Simulation summary

BaSrAuAs [F$\bar{4}$3m] / HSE06 / calculated bandgap energy: 0.85 eV
In$_{2}$Ga$_{3}$O$_{7}$ [C2/m] / r2SCAN / calculated bandgap energy: 1.52 eV
Mg$_{4}$W$_{3}$Mo$_{3}$O$_{16}$ [P3m1], temperature: 300, mass of: Mg, mass: 65.4 / Boltzmann equation in PET-MAD, on a structure that the potential relaxed and DFT didn't, with Mg's mass set to 65.4 / average κ$_{L}$ at 300 K (MLIP, BTE, one element's mass modified): 12.52 W/(m·K) / lattice thermal conductivity along the most conductive direction at 300 K from the Boltzmann transport equation (machine-learned potential, atomic mass of one element changed): 15.50 W/(m·K) / smallest principal value of the MLIP-based BTE lattice thermal conductivity tensor at 300 K with the mass of one element artificially altered: 6.57 W/(m·K) / ratio of maximum to minimum directional lattice thermal conductivity at 300 K from the Boltzmann transport equation with a machine learning potential and a modified atomic mass for one element: 2.36 / mean lattice thermal conductivity κ$_{l}$ at 300 K from Boltzmann transport using an ML potential, with all elements monoisotopic and one assigned a different mass: 12.92 W/(m·K) / average fractional linewidth Γ/ω at T = 300 K from the ML-potential phonon BTE with a fictitious mass for one atomic species: 0.91 %
Be$_{2}$SnGeP$_{4}$ [I$\bar{4}$] / strained cells' levels (r2SCAN, without spin-orbit coupling) / electron deformation potential: 1.6 eV
2H-WTe2 [P63/mmc] / r2SCAN+rVV10 (remark: with spin-orbit coupling) / energy relative to competing phases: 43 meV/atom
Ra$_{6}$Pt$_{2}$TlBi [Amm2] / r2SCAN+rVV10 / shear elastic modulus: 11 GPa / Young's modulus: 28 GPa
sulvanite Cu$_{3}$TaTe$_{4}$, temperature: 600, bands: hse06, carriers: holes, doping: 19 / AMSET without the carriers' screening of phonons (r2SCAN's bands fitted to HSE06's, with spin-orbit coupling) / hole mobility at 600 K (AMSET): 200 cm2/V·s / AMSET hole mobility along the second-best axis at 600 K: 200 cm2/V·s / relative contribution of polar optical phonons to hole scattering in the pure crystal at 600 K: 87 % / polar optical phonon scattering rate of holes in the pure crystal at 600 K: 13.6 per ps / hole drift mobility μ computed using AMSET at a carrier density of 10¹⁹ cm⁻³ and 600 K: 99 cm2/V·s / AMSET electrical conductivity at 600 K for a hole concentration of 10¹⁹ cm⁻³: 158 S/cm
ilmenite-type NiMnO$_{3}$, start: r²SCAN / DFT (r2SCAN) / starting DFT (r2SCAN) gap for G0W0: 1.73 eV
MgSb2 [I4122] / HSE06 / calculated smallest direct gap: 1.31 eV
MgMoO$_{4}$ [P$\bar{1}$] / HSE06 / calculated bandgap energy: 4.16 eV [expt.: MgMoO4 (C2/m): band gap = 4.97 eV (single crystal, optical absorption edge)]
GaAsHI [P3m1] / r2SCAN with independent particles and HSE06's gap, at long wavelengths / static birefringence Δn (IPA): 0.134 / independent-particle refractive index in the long-wavelength limit: 2.52
Ti4NbO5 [C2/m], spin-orbit: if heavy / anisotropic Eliashberg theory in r2SCAN / r2SCAN superconducting critical temperature from the anisotropic Eliashberg equations with any spin–orbit coupling (SOC) correction applied: 12.5 K
TiRu$_{2}$Be [Fm$\bar{3}$m] / r2SCAN / mean atomic volume: 12.7 Å³ per atom
LiCu [Pm$\bar{3}$m] / r2SCAN / mean atomic volume: 12.4 Å³ per atom
WAlGe [Fdd2] / r2SCAN / mean atomic volume: 14.9 Å³ per atom
Ca$_{9}$Zr$_{5}$Sn$_{4}$N$_{18}$ [C2/m] / TASK / calculated E$_{g}$,dir^TASK − E$_{g}$,fund^TASK: 0.07 eV